DFT results

DFT (PBEsol) run on Sc4HfN4 (R-3m), neutral Hf vacancy, 36-atom cell, from the pure elements finished: E_f = 4.71 eV
DFT (PBEsol) run on AlGa2Zr6 (#189) finished: formation enthalpy = -0.40 eV/atom
r2SCAN+rVV10 run on MoS3Te9W5 (#143), closely spaced dopants finished: shortest Mo–Mo distance = 3.439 angstrom
HSE12s run on As4BiLa5 (#139), (110) face, 6.2-Å-thick slab (remark: doubtful: it includes the strain energy of another functional's geometry) finished: surface energy = 0.54 J m-2
r2SCAN meta-GGA run on Hf4Ru5Y (#123), (101) face, 12.7-Å-thick slab finished: D(E) averaged from about 0.2 eV below to about 0.2 eV above EF = 0.336 states/eV per atom
DFT (PBEsol) run on CoGa6La (#123), La_Co (q = 0) defect, cell size N_atoms = 32 finished: D(E) averaged from about 0.4 eV below to about 0.4 eV above EF = 0.420 states/eV per atom
MACE-MPA-0 (machine-learned potential) run on L12 Au3Cu, Be_Au defect, sublattice concentration 1/24 finished: substitutional energy = 0.23 eV
TASK run on GeSiSn2 (#11), (001) face, H-terminated 7.0 Å slab finished: electron affinity (EA) = 3.51 eV
AM05 run on Ge2NiSr (#10), Ni_i (q = 0) defect, 32 atoms per supercell, pure elements as reference (remark: doubtful: it includes the strain energy of another functional's geometry) finished: E_f = 0.93 eV
AM05 run on B5P2As2Sb (R3m), Si substituting for As (site 2 of 2), 1 in 6 (remark: doubtful: it includes the strain energy of another functional's geometry) finished: substitutional energy = 0.64 eV
DFT-LDA run on Ge2Mo5V (#115), v_V (q = 0) defect, cell size N_atoms = 32 finished: D(E) averaged from about 0.4 eV below to about 0.4 eV above EF = 0.551 states/eV per atom
MACE-MPA-0 (machine-learned potential) run on Co3Cu3Ni5 (#8) finished: vt (polycrystal) = 3.143 km s⁻¹, θD from elastic constants = 466.4 K
SCAN run on alpha-cristobalite O2Si, (001) face, 8.8-Å-thick slab finished: theoretical minimum direct band gap = 4.246 eV [expt.: bulk O2Si (P42/mnm): optical gap 8.75 eV (single crystal, 290 K, optical absorption threshold)]
HISS run on PtRh3 (#194) finished: theoretical VBM–CBM gap = 0.00 eV
WC run on CdHgS2 (#26), (010) face, 14.3-Å-thick slab (remark: doubtful: it includes the strain energy of another functional's geometry) finished: surface energy = 0.23 J m-2
PBEsol+SOC run on CdF6Ni (#148), Ag_Cd defect, sublattice concentration 1/4 finished: net μ_spin per cell = 0.993 Bohr magnetons, maximum spin magnetic moment on a single atom = 0.491 Bohr magnetons, largest single-atom μ_orb (magnitude) = 0.104 Bohr magnetons
GFN1-xTB (tight binding) run on BeCu2Cl4 (I-42m) finished: atomic volume = 21.5 A^3/atom
rVV10 run on Hf3SSe9Zr2 (#8), sheet, 1L finished: electron affinity (EA) = 5.17 eV
r2SCAN meta-GGA run on Ag3AuIn8 (#221), (111) face, 7.6-Å-thick slab finished: WF = 4.01 eV
HSE06 hybrid DFT run on AsCu3S4 (#215), In_As defect, sublattice concentration 1/4 finished: substitutional energy = -0.64 eV
SevenNet-0 (machine-learned potential) run on BaGa2MgZn2 (#164) finished: elastic stiffness c44 = 9.62 GPa, Hill-averaged Poisson ratio = 0.361, speed of sound (longitudinal, polycrystalline) = 3.299 km s⁻¹, vt (polycrystal) = 1.536 km s⁻¹, θD from elastic constants = 180.8 K
PBEsol+D3 run on chalcopyrite GeN2Zn, O_i (q = 0) defect, 32 atoms per supercell, pure elements as reference (remark: doubtful: it includes the strain energy of another functional's geometry) finished: E_f = 1.67 eV
DFT (PBEsol) run on BaO6RhTe (#149), (11-20) face, 5.2-Å-thick slab finished: magnetization M = 0.11 μ_B/atom
PET-OMat-S (machine-learned potential) run on Au2CuSc3 (#123) finished: atomic volume = 18.9 A^3/atom